First-principles data

Heusler Ni2ZrGa by PBEsol => cell volume per atom 14 Å³ per atom [experimental value: volume 14.21 Å³/atom (diffraction)]
YInSe3 (space group Cmc21) by rev-vdW-DF2 => cell volume per atom 29 Å³ per atom
CdZnTeSe (space group R3m) by HSE06+D3 => cell volume per atom 28 Å³ per atom
Cs16NaCu15Se16 (space group C2/m) by HSEsol => cell volume per atom 33 Å³ per atom
LaIrSiN (space group P4/nmm) by r2SCAN => cell volume per atom 17 Å³ per atom
TaNbS4 (space group Pm) by r²SCAN+D4 => cell volume per atom 20 Å³ per atom
nickel niobate (space group P42/mnm) by r²SCAN+U => cell volume per atom 11 Å³ per atom [experimental value: NiNb2O6 (Pbcn): volume 11.16 Å³/atom (diffraction)]
AgAuTeSe3 (space group P21/m) by r²SCAN+rVV10 => cell volume per atom 24 Å³ per atom
Bi2TeS2 (space group Pnma) by r²SCAN+rVV10 => cell volume per atom 30 Å³ per atom
Ni8Co3Ge(PO4)8 (space group P1) by r²SCAN+U => cell volume per atom 11 Å³ per atom
LaTa7O19 (space group P-6c2) by r2SCAN => cell volume per atom 13 Å³ per atom
YSb24As7S48 (space group Cm) by r²SCAN+D4 => cell volume per atom 24 Å³ per atom
CsPt4Ge4 (space group I4/m) by r2SCAN => cell volume per atom 21 Å³ per atom
AlSiTe (space group R-3m) by optB86b-vdW => cell volume per atom 27 Å³ per atom
SmGa (space group Fm-3m), non-spin-polarized by r2SCAN => cell volume per atom 28 Å³ per atom
NbZnGa2 (space group P4/mmm) by r²SCAN+rVV10 => cell volume per atom 15 Å³ per atom